First-principles data

1. ScAl3O6 (P1): DFT (PBEsol) (remark: without LO-TO splitting) maximum zone-center phonon frequency (no LO-TO splitting) 881 cm-1
2. NaGaS₂O₈ (C2/m): DFT (r2SCAN) (remark: without LO-TO splitting) maximum zone-center phonon frequency (no LO-TO splitting) 1315 cm-1
3. Ag₂Na₂KCl₅ (I4/mmm): DFT (r2SCAN) (remark: without LO-TO splitting) maximum zone-center phonon frequency (no LO-TO splitting) 258 cm-1
4. Na3VO4 (P-43m): DFT (r2SCAN) (remark: without LO-TO splitting) maximum zone-center phonon frequency (no LO-TO splitting) 832 cm-1
5. tetragonal InLiO₂: DFT (r2SCAN) (remark: without LO-TO splitting) maximum zone-center phonon frequency (no LO-TO splitting) 562 cm-1
6. TiZnHo₂O₆ (P2₁/c): DFT (r2SCAN) (remark: without LO-TO splitting) maximum zone-center phonon frequency (no LO-TO splitting) 696 cm-1
7. RbAsS₂ (C2/c): r²SCAN+rVV10 (remark: without LO-TO splitting) maximum zone-center phonon frequency (no LO-TO splitting) 381 cm-1
8. Cs2TiF6 (P-3m1): DFT (r2SCAN) (remark: without LO-TO splitting) maximum zone-center phonon frequency (no LO-TO splitting) 589 cm-1
9. K2NiF4-type Rb2ZnF4 (I4/mmm): DFT (r2SCAN) (remark: without LO-TO splitting) maximum zone-center phonon frequency (no LO-TO splitting) 372 cm-1
10. BaBr₂O₄ (C2/m): DFT (r2SCAN) (remark: without LO-TO splitting) maximum zone-center phonon frequency (no LO-TO splitting) 718 cm-1
11. HgLi₂SeI₂ (Cmc2₁): r²SCAN+rVV10 (remark: without LO-TO splitting) maximum zone-center phonon frequency (no LO-TO splitting) 325 cm-1
12. Ca(BF4)2 (I4/m): r²SCAN+rVV10 (remark: without LO-TO splitting) maximum zone-center phonon frequency (no LO-TO splitting) 1053 cm-1
13. Au₄P₂S₆ (C2/m): r²SCAN+D4 (remark: without LO-TO splitting) maximum zone-center phonon frequency (no LO-TO splitting) 584 cm-1
14. 3R-GaCuO₂: DFT (r2SCAN) (remark: without LO-TO splitting) maximum zone-center phonon frequency (no LO-TO splitting) 726 cm-1; vs experiment: highest zone-centre phonon 729 cm⁻¹ (rhombohedral delafossite, Raman spectroscopy)
15. GeBrCl (Pnma): r²SCAN+rVV10 (remark: without LO-TO splitting) maximum zone-center phonon frequency (no LO-TO splitting) 263 cm-1
16. CsNbO3 (Pm-3m): r²SCAN+rVV10 (remark: without LO-TO splitting) maximum zone-center phonon frequency (no LO-TO splitting) 417 cm-1
17. BiAuK₂ (Cmcm): r²SCAN+rVV10 (remark: without LO-TO splitting) maximum zone-center phonon frequency (no LO-TO splitting) 156 cm-1
18. Li₃NaSiO₄ (I4₁/a): DFT (r2SCAN) (remark: without LO-TO splitting) maximum zone-center phonon frequency (no LO-TO splitting) 993 cm-1
19. Ba₄OI₆ (P6₃mc): r²SCAN+rVV10 (remark: without LO-TO splitting) maximum zone-center phonon frequency (no LO-TO splitting) 294 cm-1
20. NbCuO₃ (R3c): DFT (r2SCAN) (remark: without LO-TO splitting) maximum zone-center phonon frequency (no LO-TO splitting) 800 cm-1
21. Bi₄O₇ (P2₁): r²SCAN+rVV10 (remark: without LO-TO splitting) maximum zone-center phonon frequency (no LO-TO splitting) 647 cm-1
22. HfMgF₆ (R-3): r²SCAN+rVV10 (remark: without LO-TO splitting) maximum zone-center phonon frequency (no LO-TO splitting) 644 cm-1
23. TaHgCsTe₄ (I-4): DFT (r2SCAN) (remark: without LO-TO splitting) maximum zone-center phonon frequency (no LO-TO splitting) 216 cm-1
24. LaPaO4 (P4/mmm): DFT (r2SCAN) (remark: without LO-TO splitting) maximum zone-center phonon frequency (no LO-TO splitting) 612 cm-1
25. antifluorite Li₂O: DFT (PBEsol) (remark: without LO-TO splitting) maximum zone-center phonon frequency (no LO-TO splitting) 535 cm-1; vs experiment: highest zone-centre phonon 520 cm⁻¹ (antifluorite, powder, Raman spectroscopy)
26. CaPb2Cl6 (P-62m): r²SCAN+rVV10 (remark: without LO-TO splitting) maximum zone-center phonon frequency (no LO-TO splitting) 255 cm-1
27. Ruddlesden-Popper ZrBa₂S₄: DFT (r2SCAN) (remark: without LO-TO splitting) maximum zone-center phonon frequency (no LO-TO splitting) 355 cm-1
28. Nd₂V₂O₄(SeO₃)₄·H₂O (C2/c): DFT (r2SCAN) (remark: without LO-TO splitting) maximum zone-center phonon frequency (no LO-TO splitting) 3756 cm-1
29. ScCuAsBr (P-3m1): DFT (r2SCAN) (remark: without LO-TO splitting) maximum zone-center phonon frequency (no LO-TO splitting) 288 cm-1
30. AlBe₃LiS₅ (P2₁): DFT (r2SCAN) (remark: without LO-TO splitting) maximum zone-center phonon frequency (no LO-TO splitting) 608 cm-1
31. inverse perovskite BaLiF₃: hybrid DFT (HSE06) (remark: without LO-TO splitting) maximum zone-center phonon frequency (no LO-TO splitting) 360 cm-1
32. Nd₃LiSiSe₄S₃ (P6₃): r²SCAN+rVV10 (remark: without LO-TO splitting) maximum zone-center phonon frequency (no LO-TO splitting) 442 cm-1